According to r2SCAN meta-GGA, InAl5Sb6 in No. 6 has a cell length a of 7.635 Å, a b-axis length of 4.418 Å and a unit-cell parameter c of 10.79 Å.
According to r2SCAN meta-GGA, a substitutional Pb impurity at the Mo site (PbMo) (15-fold site) in Mo4Ni3 in No. 65 (1/16 substitution) has a cell length a of 4.762 Å, a b-axis length of 8.227 Å, a unit-cell parameter c of 4.823 Å, an average distance from the dopant site to its 15 nearest neighbors of 2.913 Å and a relative change in volume per atom of 1.730 %.
According to HSE06 hybrid DFT, CaF2 in No. 62 has a cell length a of 5.961 Å, a b-axis length of 3.607 Å and a unit-cell parameter c of 7.013 Å. Experiment gives CaF2 (Pnma) a = 6.018, b = 3.614, c = 7.023 Å (single crystal, single-crystal X-ray diffraction, on the paper's own axes).
At the r2SCAN meta-GGA level, a substitutional Ga impurity at the Sn site (GaSn) (site 2 of 3) in Sn3Ge4Si3 in No. 44 (1/9 substitution) shows a cell length a of 4.123 Å, a b-axis length of 4.120 Å, a unit-cell parameter c of 29.43 Å, an average distance from the dopant site to its 4 nearest neighbors of 2.434 Å and a relative change in volume per atom of -1.598 %.
At the r2SCAN meta-GGA level, a substitutional As impurity at the N site (AsN) (site 2 of 2) in AuAgC4N4 in No. 13 (1/16 substitution) shows a cell length a of 5.750 Å, a b-axis length of 5.582 Å, a unit-cell parameter c of 13.39 Å, a mean dopant–nearest-neighbour distance of 1.662 Å and a relative change in volume per atom of 3.401 %.
According to r2SCAN meta-GGA, a substitutional Rh impurity at the Pt site (RhPt) in PtAgO2 in No. 12 (1/6 substitution) has a cell length a of 10.61 Å, a b-axis length of 3.073 Å, a unit-cell parameter c of 6.445 Å, an average distance from the dopant site to its 5 nearest neighbors of 2.050 Å and a relative change in volume per atom of -0.654 %.
At the r2SCAN meta-GGA level, a substitutional Cl impurity at the O site (Cl_O) (4-fold site) in Mg2BiVO6 in No. 63 (1/24 substitution) shows a cell length a of 8.019 Å, a b-axis length of 12.19 Å, a unit-cell parameter c of 5.577 Å, an average distance from the dopant site to its 4 nearest neighbors of 2.603 Å and a relative change in volume per atom of 2.596 %.
According to r2SCAN meta-GGA, Pt2CuS4 in P2/m has a cell length a of 6.237 Å, a b-axis length of 6.924 Å and a unit-cell parameter c of 6.457 Å.
According to HSE06 hybrid DFT, Na2Cu2ZrS4 in No. 12 has a cell length a of 13.73 Å, a b-axis length of 3.740 Å, a unit-cell parameter c of 7.074 Å, a density ρ of 3.886 g cm⁻³, an average nearest-neighbor distance of 2.463 Å and a cell angle beta (conventional cell) of 112.6 degrees. Measurements on it find a = 13.657, b = 3.72, c = 7.025 Å (single crystal, 113 K, single-crystal X-ray diffraction, on the paper's own axes).
According to r2SCAN meta-GGA, a substitutional Bi impurity at the Se site (BiSe) in NaCl-type MgSe (1/27 substitution) has a cell length a of 5.500 Å, an average distance from the dopant site to its 6 nearest neighbors of 2.882 Å and a relative change in volume per atom of 1.499 %.
According to r²SCAN+D3(BJ), Hf2NbTe2 in No. 139 has a cell length a of 3.636 Å, a unit-cell parameter c of 17.97 Å, a density ρ of 9.857 g cm⁻³, an average nearest-neighbor distance of 2.933 Å and a mean interlayer d-spacing of 8.986 Å.
According to r2SCAN meta-GGA, Rb2MgMnF6 in No. 123 (remark: not the ground state) has a cell length a of 5.858 Å and a unit-cell parameter c of 4.151 Å.
According to r2SCAN meta-GGA, YHf2N3 in No. 71 has a cell length a of 3.260 Å, a b-axis length of 4.650 Å and a unit-cell parameter c of 9.837 Å.
At the r2SCAN meta-GGA level, a sheet of W2Mo3S9Se shows a cell length a of 3.196 Å, a b-axis length of 27.67 Å and a vertical height h between the lowest and highest atoms of 3.331 Å.
According to r2SCAN meta-GGA, a substitutional Zn impurity at the Cu site (ZnCu) in YCuSnS3 in No. 40 (1/6 substitution) has a cell length a of 10.31 Å, a b-axis length of 12.94 Å, a unit-cell parameter c of 4.012 Å, an average distance from the dopant site to its 4 nearest neighbors of 2.350 Å and a relative change in volume per atom of 1.077 %.
At the r2SCAN meta-GGA level, Hf4Co7Ge3Si3 in No. 160 shows a cell length a of 10.90 Å and a unit-cell parameter c of 6.689 Å.
According to r2SCAN meta-GGA, a substitutional Nb impurity at the Cu site (NbCu) (site 1 of 2) in kesterite Cu2ZnSnSe4 in No. 82 (1/10 substitution) has a cell length a of 5.736 Å, a unit-cell parameter c of 11.53 Å, an average distance from the dopant site to its 4 nearest neighbors of 2.493 Å and a relative change in volume per atom of 2.661 %.
At the r2SCAN meta-GGA level, a substitutional B impurity at the N site (BN) in marcasite-type RuN2 (1/16 substitution) shows a cell length a of 4.062 Å, a b-axis length of 4.876 Å, a unit-cell parameter c of 2.753 Å, a mean dopant–nearest-neighbour distance of 1.379 Å and a relative change in volume per atom of 1.010 %.
According to r2SCAN meta-GGA, a substitutional Cd impurity at the Nb site (CdNb) in D022 NbPd3 (1/9 substitution) has a cell length a of 3.917 Å, a unit-cell parameter c of 8.000 Å, an average distance from the dopant site to its 12 nearest neighbors of 2.840 Å and a relative change in volume per atom of 0.476 %.
According to r2SCAN meta-GGA, Hf substituting for Nb in NbNiB in P-62m (1 in 9) has a cell length a of 5.917 Å, a unit-cell parameter c of 3.303 Å, an average distance from the dopant site to its 11 nearest neighbors of 2.576 Å and a relative change in volume per atom of 0.842 %.
According to DFT (PBEsol), ZrTiV2N4 in No. 160 has a cell length a of 2.999 Å and a unit-cell parameter c of 58.33 Å.
According to r²SCAN+D3(BJ), a substitutional Ge impurity at the C site (GeC) in Y2CBr2 in No. 166 (1/7 substitution) has a cell length a of 3.802 Å, a unit-cell parameter c of 29.18 Å, an average distance from the dopant site to its 6 nearest neighbors of 2.752 Å and a relative change in volume per atom of 2.980 %.
At the r2SCAN meta-GGA level, YPt3P in No. 6 shows a cell length a of 3.976 Å, a b-axis length of 3.978 Å and a unit-cell parameter c of 5.486 Å.
At the DFT (PBEsol) level, a substitutional N impurity at the O site (N_O) in FeVO4 in No. 119 (1/16 substitution) shows a cell length a of 5.737 Å, a unit-cell parameter c of 8.002 Å, an average distance from the dopant site to its 2 nearest neighbors of 1.716 Å and a relative change in volume per atom of -2.953 %.
At the r2SCAN meta-GGA level, a substitutional Sn impurity at the In site (SnIn) (site 1 of 2) in Sc4NiIn3 in No. 123 (1/12 substitution) shows a cell length a of 3.198 Å, a unit-cell parameter c of 16.17 Å, an average distance from the dopant site to its 12 nearest neighbors of 3.169 Å and a relative change in volume per atom of 0.031 %.
According to r2SCAN meta-GGA, Fe16Al11ZnGe4 in No. 107 has a cell length a of 5.685 Å and a unit-cell parameter c of 23.38 Å.
At the DFT (PBEsol) level, a (010) film of InPd4Sb3 (about 11 Å thick (on the ordered crystal's own axes)) shows a cell length a of 4.062 Å, a b-axis length of 7.023 Å and an average nearest-neighbor distance of 2.651 Å.
According to HSE06 hybrid DFT, K2ZnF4 in No. 139 has a cell length a of 4.087 Å, a unit-cell parameter c of 13.14 Å, a density ρ of 3.321 g cm⁻³, an average nearest-neighbor distance of 2.204 Å and a closest atom–atom distance of 2.025 Å. In the lab, K2ZnF4 (I4/mmm) shows a = 4.058, c = 13.109 Å (K2NiF4 type).
According to r2SCAN meta-GGA, a substitutional Ir impurity at the Rh site (IrRh) in Mg3Rh3In in No. 166 (1/12 substitution) has a cell length a of 8.804 Å, a unit-cell parameter c of 5.364 Å, an average distance from the dopant site to its 8 nearest neighbors of 2.692 Å and a relative change in volume per atom of 0.055 %.
At the r2SCAN meta-GGA level, Pb substituting for Ag in AgFeS2 in I-42d (1 in 16) shows a cell length a of 5.678 Å, a unit-cell parameter c of 10.42 Å, an average distance from the dopant site to its 4 nearest neighbors of 2.784 Å and a relative change in volume per atom of 1.094 %.
At the r²SCAN+rVV10 level, a substitutional W impurity at the Mo site (WMo) in Cu2MoSe4 in No. 121 (1/5 substitution) shows a cell length a of 5.505 Å, a unit-cell parameter c of 10.75 Å, an average distance from the dopant site to its 4 nearest neighbors of 2.364 Å and a relative change in volume per atom of 0.244 %.
According to r2SCAN meta-GGA, a substitutional Pt impurity at the Fe site (PtFe) in L12 FePd3 (1/8 substitution) has a cell length a of 3.868 Å, an average distance from the dopant site to its 12 nearest neighbors of 2.772 Å and a relative change in volume per atom of 0.537 %.